DFT results

r2SCAN run on YIrAl in #62 finished: highest phonon frequency = 307 cm-1, mean phonon frequency = 167 cm-1, Debye temperature of the mean phonon frequency = 320 K, widest phonon gap = 63 cm-1, zero point energy = 31.0 meV/atom, isochoric specific heat at 298 K = 0.228 J/(g K)
r²SCAN and HSE06 run on CuS2O7 in P-1 finished: electronic permittivity = 2.47, ionic permittivity = 2.78, refractive index = 1.57, birefringence = 0.086, reflectance below the gap = 0.050, electronic polarisability = 10.7 Å³ per formula unit
r2SCAN run on B4C in #8 finished: calculated band gap = 3.22 eV; vs measured: B4C (icosahedral, R-3m): band gap = 2.0 eV
r2SCAN run on CaIrSn2 in #63 finished: mean on site force constant (Ca) = 68 N/m, mean on site force constant (Ir) = 145 N/m, mean on site force constant (Sn) = 127 N/m
r²SCAN+rVV10 run on ZnIn2Te2Se2 in #5 finished: isochoric specific heat at 298 K = 0.238 J/(g K)
HSE06+SOC run on KHC3O2 in #14, conduction electrons (remark: The electrons are so heavy that they may hop rather than move in bands, which the calculation assumes) finished: highest power factor over relaxation time (300 K) = 5.8 ×10¹⁰ W/(m K² s), highest power factor over relaxation time (600 K) = 4.8 ×10¹⁰ W/(m K² s), highest power factor over relaxation time (900 K) = 3.7 ×10¹⁰ W/(m K² s)
r2SCAN run on NdScO3 in Pnma finished: nearest neighbours (Sc–O) = 2.09 Å, nearest neighbours (Nd–O) = 2.34 Å
r2SCAN run on Hf2ZrNi4Bi4 in I-42m (remark: without LO-TO splitting) finished: highest zone-center phonon = 228 cm⁻¹
r²SCAN and r²SCAN+rVV10 run on NaPrTe2 in #227 finished: highest polar longitudinal frequency = 177 cm-1
r2SCAN run on CaZnOS in #62, T = 300 K finished: frequency below which heat is carried in 100 nm grains (50%) = 78 cm-1, frequency below which heat is carried in 100 nm grains (90%) = 197 cm-1
r²SCAN+U run on Sr4Fe4O11 in #65, T = 300 K finished: lattice thermal conductivity (a) = 3.3 W/(m K), lattice thermal conductivity (b) = 3.6 W/(m K), lattice thermal conductivity (c) = 3.6 W/(m K)
r²SCAN+rVV10 run on zinc blende CdTe in #216 finished: highest mode slope = 6.0 cm-1/GPa, highest mode Gruneisen parameter = 1.80, least Gruneisen parameter of modes from 50 cm-1 = 1.8, bulk modulus = 42 GPa; vs measured: bulk modulus = 42 GPa (zincblende, powder, high-pressure XRD)
r2SCAN run on Ca4PdO6 in #167 finished: isochoric specific heat at 298 K = 0.611 J/(g K)
r2SCAN run on famatinite Cu3SbS4, Cu 2p, reference: copper, in space group 225 finished: binding energy from the Fermi level = 932.35 eV, binding energy shift = -0.35 eV, initial state part of the shift = -0.81 eV, screening part of the shift = 0.46 eV
r2SCAN run on L12 Fe3Ga in Pm-3m finished: mean linear thermal expansion (100 K) = 7.1 ppm/K, mean linear thermal expansion (200 K) = 11.3 ppm/K, mean linear thermal expansion (300 K) = 12.6 ppm/K, mean linear thermal expansion (400 K) = 13.2 ppm/K, mean linear thermal expansion (500 K) = 13.5 ppm/K, mean linear thermal expansion (700 K) = 13.9 ppm/K
r2SCAN run on Sr2YBiO6 in P21/c finished: mean on site force constant (Sr) = 105 N/m, mean on site force constant (Y) = 248 N/m, mean on site force constant (Bi) = 486 N/m, mean on site force constant (O) = 152 N/m